First-principles data

With SOGGA, we obtain for the neutral As vacancy (V_As) (site 1 of 3) in Cu3AgBa2As4 (#115) (30-atom cell) a density of states within about 0.4 eV of the Fermi energy of 0.365 states/eV per atom.
With DFT-PBEsol, we obtain for N substituting for O in CaCu6O8 (Fm-3m) (1 in 32) a density of states within about 0.4 eV of the Fermi energy of 0.482 states/eV per atom.
Calculations on Ti on the Zr site (Ti_Zr) in MnZr2Hf6 (#189) (1 in 6) with HSEsol yield a density of states within about 0.4 eV of the Fermi energy of 0.881 states/eV per atom.
Calculations on Li substituting for Fe in NaFeH3 (P63/mmc) (1 in 6) with DFT-PBEsol yield a density of states within about 0.4 eV of the Fermi energy of 0.272 states/eV per atom, a spin polarisation in the vicinity of the Fermi level of -83.55 %, a M_tot per cell of 9 μB and a maximum local spin moment of 2.691 μB.
Calculations on neutral O in an interstitial position (O_i) in WSi4C5 (#160) (40-atom cell) with DFT-r2SCAN yield a density of states within about 0.4 eV of the Fermi energy of 0.137 states/eV per atom.
With DFT-PBEsol, we obtain for Pd4SrSi2 (#136) a density of states within about 0.4 eV of the Fermi energy of 0.457 states/eV per atom, a G_Hill of 55.80 GPa, a VRH Young's modulus of 147.9 GPa, a C11 of 184.4 GPa, a C12 of 110.3 GPa and a C13 of 118.0 GPa.
With DFT-r2SCAN, we obtain for W on the Zr site (W_Zr) (12-fold site) in Cu4Zr3Si4 (#12) (1 in 9) a density of states within about 0.4 eV of the Fermi energy of 0.402 states/eV per atom.
With DFT-PBEsol, we obtain for S on the N site (S_N) (next to 6 Ti) in Ti2HfN3 (#129) (1 in 24) a density of states within about 0.4 eV of the Fermi energy of 0.385 states/eV per atom.
With vdW-DF2, we obtain for TaHf2TiSe8 (#10) a density of states within about 0.4 eV of the Fermi energy of 0.423 states/eV per atom.
Calculations on the neutral Mg vacancy (V_Mg) in ordered SrMgSi0.5Ge0.5 (#99) (24-atom cell) with DFT-PBEsol yield a density of states within about 0.4 eV of the Fermi energy of 0.351 states/eV per atom.
Calculations on Al3ZnEu (#22) with vdW-DF-cx+U+SOC yield a density of states within about 0.4 eV of the Fermi energy of 0.276 states/eV per atom, a maximum local spin moment of 6.682 μB and a maximum absolute m_orb over all atomic sites of 0.056 μB.
Calculations on a neutral Sb vacancy in Nb5Ga2Sb (I4/mcm) (32-atom cell) with SOGGA yield a density of states within about 0.4 eV of the Fermi energy of 0.616 states/eV per atom.
Calculations on titanium(II) sulfide (#187) with v2-sregTM yield a density of states within about 0.4 eV of the Fermi energy of 0.293 states/eV per atom.
Calculations on a neutral Pd vacancy (next to 4 Ge, 4 Ni, 4 Pd and 1 Si) in Pd2Ni2GeSi (P4mm) (24-atom cell) with mBEEF yield a density of states within about 0.4 eV of the Fermi energy of 0.250 states/eV per atom.
With r²SCAN+rVV10, we obtain for a neutral In vacancy in NiAgIn4 (P4/mmm) (24-atom cell) a density of states within about 0.4 eV of the Fermi energy of 0.401 states/eV per atom.
Calculations on a neutral Al vacancy in PtCuAl (P-3m1) (36-atom cell) with DFT-HSE06 yield a density of states within about 0.4 eV of the Fermi energy of 0.282 states/eV per atom.
Experimentally, CrB2 (P6/mmm) has an ordered moment of 0.5 μB (for Cr, in a cycloidal order, by neutron scattering, on a very thin sample). With DFT-HSE06, we obtain for AlB2-type chromium diboride a density of states within about 0.4 eV of the Fermi energy of 0.175 states/eV per atom, a spin polarisation in the vicinity of the Fermi level of 14.36 % and a maximum local spin moment of 2.470 μB.
With DFT-r2SCAN, we obtain for GaZn2Ag8 (#12) a density of states within about 0.4 eV of the Fermi energy of 0.262 states/eV per atom.
With r²SCAN+rVV10+SOC, we obtain for neutral Y on the Bi site (Y_Bi) in Y2Ge2Bi (#127) (30-atom cell) a density of states within about 0.4 eV of the Fermi energy of 0.467 states/eV per atom.
Calculations on Cu on the Co site (Cu_Co) in L12 Co3Ta (#221) (1 in 24) with DFT (LDA) yield a density of states within about 0.4 eV of the Fermi energy of 1.081 states/eV per atom.
With v2-sregTM, we obtain for Cu substituting for Ni in HfNi2As2 (P-3m1) (1 in 12) a density of states within about 0.4 eV of the Fermi energy of 0.574 states/eV per atom.
With optB88-vdW, we obtain for W on the Zr site (W_Zr) in PdIr2Zr (#123) (1 in 8) a density of states within about 0.4 eV of the Fermi energy of 0.674 states/eV per atom.
With DFT-r2SCAN, we obtain for neutral Cr on the Sc site (Cr_Sc) in CrIrSc2O8 (#65) (24-atom cell) (remark: doubtful) a density of states within about 0.4 eV of the Fermi energy of 0.376 states/eV per atom, a spin polarisation in the vicinity of the Fermi level of 55.16 %, a M_tot per cell of 5.001 μB and a maximum local spin moment of 1.989 μB.
Calculations on Pb on the In site (Pb_In) in In2Y6O (#225) (1 in 8) with MN15-L yield a density of states within about 0.4 eV of the Fermi energy of 0.949 states/eV per atom.
Calculations on CoIrLa6 (#2) with SG4 yield a density of states within about 0.4 eV of the Fermi energy of 1.130 states/eV per atom.
Calculations on a neutral native Ru interstitial (Ru_i) in ordered Sr0.5Ca0.5RuGe (#99) (24-atom cell) with DFT-HSE06 yield a density of states within about 0.4 eV of the Fermi energy of 0.283 states/eV per atom.
With N12, we obtain for Pb substituting for Al in Sr2CaPt7Al2 (R-3m) (12.5% Pb) a density of states within about 0.4 eV of the Fermi energy of 0.397 states/eV per atom.
With MGGAC, we obtain for a neutral O vacancy (6-fold site) in BaTi4O6 (P4/mmm) (33-atom cell) a density of states within about 0.4 eV of the Fermi energy of 0.434 states/eV per atom.
With HISS, we obtain for Ir on the Si site (Ir_Si) in tantalum disilicide (#153) (1 in 18) a density of states within about 0.4 eV of the Fermi energy of 0.262 states/eV per atom.
With DFT-r2SCAN, we obtain for neutral Cu on the Ge site (Cu_Ge) in CuRh2Ge (#225) (32-atom cell) a density of states within about 0.4 eV of the Fermi energy of 0.619 states/eV per atom.
Calculations on neutral Sc on the Pt site (Sc_Pt) (next to 12 Pt) in Pt7Sc (#225) (32-atom cell) with DFT-r2SCAN yield a density of states within about 0.4 eV of the Fermi energy of 0.883 states/eV per atom.
With r²SCAN+rVV10, we obtain for Al2Ag3Ni3 (#25) a density of states within about 0.4 eV of the Fermi energy of 0.550 states/eV per atom.